First-principles data

Bi₄AsO₄Br (space group C2/m), -3% uniaxial deformation along [100] | PBE | average volume per atom 19.7 Å3/atom
Cu3Au-type Pt₃Mn, ferromagnetic order | optB88-vdW | average DOS within approximately ±0.4 eV of the Fermi level 0.822 states/eV per atom | spin polarisation in the vicinity of the Fermi level 27.94 % | largest local spin magnetic moment μ_spin 3.744 Bohr magnetons; vs experimental value: Pt3Mn (Cu3Au type, Pm-3m): ordered moment 3.6 μB (for Mn, 77 K, atomically ordered)
Pd3Pt2NiGe3 (space group Pm) | r²SCAN+rVV10 (remark: doubtful: it includes the strain energy of another functional's geometry) | E_f -0.46 eV per atom
LaAgSb2 (space group P4/nmm), -1.2% biaxial strain in the (100) plane | PBEsol | average volume per atom 25.1 Å3/atom
YCrO3 (space group Pnma), -0.5% biaxial strain in the (001) plane | PBE (remark: not the ground state) | computed energy band gap 1.15 eV
Cu₂Ir₂MoW₃ (space group Pm), (010) plane strained biaxially by +3% | r2SCAN | longest Cu–neighbour distance in the first coordination sphere 2.941 Å | strain perpendicular to the (010) plane -2.140 %
MoW₃O₁₂ (space group Pmm2) | PBEsol (remark: without LO-TO splitting) | highest-frequency Γ mode without LO–TO splitting 1027 cm⁻¹
Pb2MgIrO6 (space group Fm-3m) | LDA | E_f -1.67 eV per atom
Sn₃SiGe₂ (space group Imm2), (001) plane strained biaxially by +1% | PBEsol | average volume per atom 28.2 Å3/atom
Zn₂CdO₃ (space group Cm), (001) plane strained biaxially by +3.6% | PBE (remark: doubtful: the gap is so narrow that the bands may be crossed or inverted) | computed energy band gap 0.12 eV
TaPt₂Si (space group Pmc2₁), uniaxially strained by +1.5% along [001], zero transverse strain | PBE | mean distance to the closest neighbouring atom 2.529 Å | minimum first-shell distance around Pt 2.456 Å | longest Pt–neighbour distance in the first coordination sphere 3.020 Å
YBCO (YBa2Cu3O7) | revPBE | average DOS within approximately ±0.4 eV of the Fermi level 0.324 states/eV per atom
V₂NbTa₃N₆ (space group P321) | PBEsol (remark: doubtful) | average DOS within approximately ±0.4 eV of the Fermi level 0.213 states/eV per atom
NbTaHfN₃ (space group Imm2) | optB88-vdW | computed energy band gap 0.00 eV
TiZrBa₂O₆ (space group Amm2) | PBE | computed energy band gap 2.76 eV; vs experimental value: TiZrBa2O6 (alloy, Pm-3m): band gap 3.3 eV (diffuse reflectance)
CuCa2GaSe4 (space group I-42m) | PBE | average volume per atom 28.8 Å3/atom